Calculated properties

Within r²SCAN, zircon ScVO4 (+3% biaxial strain in the (001) plane) is found to have a volume per atom of 12.3 Å³ per atom. In experiments on unstrained ScVO4 (I41/amd), the volume is 11.79 Å³/atom (296 K, diffraction).